In the lab, GaP0.5As0.5 (alloy, F-43m) shows a smallest direct gap of 2.04 eV (polycrystal, 1e+17 carriers per cm³, 300 K, electroreflectance). CuPt-ordered GaP0.5As0.5 (#160) was studied in PBE+D3(BJ), where its calculated Eg^dir equals 0.880 eV.
Within PBE0, LiInO2 (P63/mmc) is found to have a calculated Eg^dir of 3.856 eV.
Within HSE06@PBE, GaAl2P3 (I-4m2) (on the lattice of GaAl2As3) is found to have a calculated Eg^dir of 2.356 eV.
Measurements on unstrained SiC (3C, F-43m) find a smallest direct gap of 6.0 eV (298 K). 4H-SiC (#186) (-1.5% biaxial strain in the (0001) plane) was studied in GW (G₀W₀@PBE), where its calculated Eg^dir equals 4.230 eV.
Within HSE06, BaSrZrTiO6 (Pmmm) (-2.4% uniaxial strain along [010]) is found to have a calculated Eg^dir of 3.720 eV.
As measured, N1 Y1 (Fm-3m) has a smallest direct gap of 1.45 eV (powder, optical absorption edge). Within WC, N1 Y1 (#129) is found to have a calculated Eg^dir of 1.334 eV.
Within HSE06@PBE, cubic double perovskite Sr2AlSbO6 is found to have a calculated Eg^dir of 4.126 eV.
Pb2BiTaO6 (Amm2) (-0.75% biaxial strain in the (001) plane) was studied in PBEsol, where its calculated Eg^dir equals 1.796 eV.
Within HSE06@PBE, Al1 O6 Y3 (#146) (+0.8% biaxial strain in the (0001) plane) is found to have a calculated Eg^dir of 6.295 eV.
When unstrained CsCdCl3 (P63/mmc) is measured, the optical gap is 4.75 eV (optical absorption). cubic CsCdCl3 (-1.5% biaxial strain in the (001) plane) was studied in PBEsol, where its calculated Eg^dir equals 2.325 eV.
Within HSE06, ordered Hg0.5Zn0.5S (#186) is found to have a calculated Eg^dir of 1.141 eV.
ordered In1.5Ga0.5S3 (#146) (+3% biaxial strain in the (0001) plane) was studied in revTPSS, where its calculated Eg^dir equals 0.511 eV.
As1 Ga3 Sb2 (#44) (+5.4% shear strain between [010] and [001]) was studied in LAK, where its calculated Eg^dir equals 0.514 eV.
Within optB86b-vdW, a two-dimensional (2D) nanosheet of ordered MoS0.5Se1.5 (+0.8% biaxial strain in its plane) is found to have a calculated Eg^dir of 1.399 eV.
In3 P2 Sb1 (#119) (-1% biaxial strain in the (110) plane) was studied in r2SCAN, where its calculated Eg^dir equals 0.334 eV.
Mo1 O5 Zr1 (#107) was studied in PW91, where its calculated Eg^dir equals 0.883 eV.
Within HSE06@PBE, ordered Cd0.25Hg0.25Mg0.5Se (#25) is found to have a calculated Eg^dir of 1.756 eV.
Al2 Cd3 O8 Si1 (#8) was studied in LDA, where its calculated Eg^dir equals 1.195 eV.
ordered Mg0.5Zn0.25Cd0.25O (#115) (+1% uniaxial strain along [110]) was studied in PBE+D3, where its calculated Eg^dir equals 1.453 eV.
B3PAsSb (P3m1) was studied in GW (G₀W₀@LDA), where its calculated Eg^dir equals 2.038 eV.
ordered NaBr0.75Cl0.25 (#221) (at 0.5 GPa) was studied in GLLB-SC, where its calculated Eg^dir equals 8.258 eV.
NaMnAs (P4/nmm) (-1.2% biaxial strain in the (110) plane) was studied in PBEsol, where its calculated Eg^dir equals 0.364 eV.
Within HSE06@PBE, ordered K0.5Li0.5NbO3 (#146) (-1% biaxial strain in the (0001) plane) is found to have a calculated Eg^dir of 6.015 eV.
Within HSE06@PBE, Be1 Br1 Cl1 (#55) (-2% uniaxial strain along [001]) is found to have a calculated Eg^dir of 7.151 eV.